Computed values

Within evGW0, zinc-blende GaSb [F-43m] (on the r2SCAN+rVV10 structure) is found to have a calculated least direct gap of 0.99 eV. As measured, GaSb (F-43m) has a band gap of 0.67 eV.

Within PBEsol, 2H-molybdenum(IV) selenide is found to have a lattice constant a of 3.269 Å and a lattice constant c of 13.123 Å. In the lab, it shows a = 3.289, c = 12.96 Å (2H hexagonal, single crystal, single-crystal XRD).

YBCO (Ba2YCu3O7) was studied in rev-vdW-DF2, where its lattice constant a equals 3.804 Å, its lattice constant b equals 3.907 Å and its lattice constant c equals 11.628 Å. In the lab, Ba2YCu3O7 (Pmmm) shows a = 3.812, b = 3.881, c = 11.63 Å (diffraction, on the paper's own axes).

Within PBEsol, Rb$_5$Li$_6$B$_{11}$O$_{22}$ [C2] is found to have a formation energy of -2.39 eV per atom.

Within BLYP, tetragonal cerium dicarbide (remark: in its own antiferromagnetic order) is found to have a net magnetic moment of 0.00 μB per atom.

Li$_2$In$_2$GeSe$_6$ [Cc] (at the r2SCAN+rVV10 geometry) was studied in an optimally tuned hybrid with spin-orbit coupling, where its calculated least direct gap equals 2.62 eV. When Li2In2GeSe6 (Cc) is measured, the band gap is 2.3 eV (powder).

Within LDA, Sc$_3$CrO$_6$ [R-3] (remark: without LO-TO splitting) is found to have a highest zone-center phonon frequency of 698 cm⁻¹.

Within BLYP, pyrite-type PtSb2 [Pa-3] is found to have a formation energy of -0.37 eV per atom. In the lab, it shows a formation enthalpy of -159.6 kJ/mol, or -0.5514 eV/atom (powder, high-temperature direct synthesis calorimetry).

Within HSE06, CeRh$_3$ [Pm-3m] is found to have a formation energy of -0.70 eV per atom.

Within r2SCAN+rVV10, silicon(IV) iodide (SiI$_4$) [Pa-3] is found to have a lattice constant a of 11.850 Å. As measured, it has a = 11.99 Å (cubic, X-ray diffraction).

Within PBE, Reuss's bound, as under hydrostatic pressure, CeRhAs [Pnma] is found to have a bulk modulus of 90 GPa. In the lab, it shows a bulk modulus of 70 GPa (250 K, synchrotron powder XRD in a diamond anvil cell to 2.5 GPa).

Within BLYP, Mo3Sb7 [Im-3m] is found to have a formation energy of 0.19 eV per atom.

magnesium monoxide (MgO) was studied in PBE, where its TO phonon at Γ equals 365 cm⁻¹. Measurements on it find a zone-centre TO phonon of 398 cm⁻¹ (300 K, absorption spectra).

Within HSE06, α-nitrate of potash [Pnma] is found to have a formation energy of -0.98 eV per atom. In experiments on KNO3 (Pnma), the formation enthalpy is -495 kJ/mol (298 K).

O3-LiVO$_2$ was studied in rev-vdW-DF2, where its spin moment of V equals 1.16 μB.

cubic barium difluoride was studied in revPBE (remark: of the electrons alone, at long wavelengths), where its refractive index equals 1.51 and its birefringence equals 0.000. Measurements on it find a refractive index of 1.458 (at 4000 nm).

delta′-LiAl$_3$ was studied in r2SCAN+D4, where its lattice constant a equals 3.986 Å. In experiments on it, a = 4.01 Å (δ' (L12)).

LuCo$_3$ [R-3m] was studied in PBEsol, where its volume equals 13.4 Å³ per atom.

Within PBE, mixed-valence perovskite CsAuI$_3$ is found to have a volume of 44.8 Å³ per atom. Experimentally, it has a volume of 41.49 Å³/atom (297 K, diffraction).

Within vdW-DF2, erbium monosilicide (ErSi) [Cmcm] is found to have a volume of 22.1 Å³ per atom. In the lab, ErSi (Cmcm) shows a volume of 20.52 Å³/atom (diffraction).

eitelite Na$_2$Mg(CO$_3$)$_2$ was studied in r²SCAN, where its isotropic shear modulus equals 41.5 GPa, its isotropic Young's modulus equals 105 GPa, its isotropic Poisson's ratio equals 0.270, its elastic constant C11 equals 186 GPa, its elastic constant C12 equals 49.2 GPa and its elastic constant C13 equals 34.0 GPa.

Within PBE0, BiCu3O2(SeO3)2Cl [Pmmn] is found to have a formation energy of -0.89 eV per atom.

Within PBE0, CaV2O6 [C2/m] (on the r2SCAN structure) (remark: it relaxed far from the starting structure) is found to have a calculated band gap of 5.28 eV.

orthoferrite TmFeO$_3$ was studied in PBE+U, where its lattice constant a equals 5.604 Å, its lattice constant b equals 7.670 Å and its lattice constant c equals 5.256 Å. In experiments on it, a = 5.576, b = 7.584, c = 5.251 Å (diffraction, on the paper's own axes).

Within rev-vdW-DF2, fluorite-type AuIn$_2$ is found to have a volume of 24.4 Å³ per atom. Experimentally, it has a volume of 22.91 Å³/atom (diffraction).

Ru2VGe [Fm-3m] was studied in optB88-vdW, where its volume equals 13.7 Å³ per atom.

Within revTPSS, monoclinic copper monoxide [C2/c] (remark: without LO-TO splitting) is found to have a highest zone-center phonon frequency of 549 cm⁻¹. Measurements on it find a highest zone-centre phonon of 625 cm⁻¹ (monoclinic (tenorite), powder, 300 K, Raman spectroscopy).

bixbyite diindium trioxide (crystal structure from r2SCAN with D4 dispersion) was studied in r²SCAN (remark: of the electrons alone, at long wavelengths), where its refractive index equals 2.07 and its birefringence equals 0.000. In the lab, it shows a refractive index of 1.958.

Within PBE, dimorphite (tetraarsenic trisulfide) [Pnma] is found to have a formation energy of -0.12 eV per atom.

Within r2SCAN0, YCo3B2 [P6/mmm] is found to have a volume of 11.5 Å³ per atom. In experiments on it, the volume is 11.18 Å³/atom (diffraction).

Ta$_2$AlC MAX phase was studied in B3LYP (remark: without LO-TO splitting), where its highest zone-center phonon frequency equals 653 cm⁻¹.

Within r²SCAN, molybdenum boron carbide (Mo$_2$BC) [Cmcm] is found to have a lattice constant a of 3.098 Å, a lattice constant b of 17.408 Å and a lattice constant c of 3.065 Å.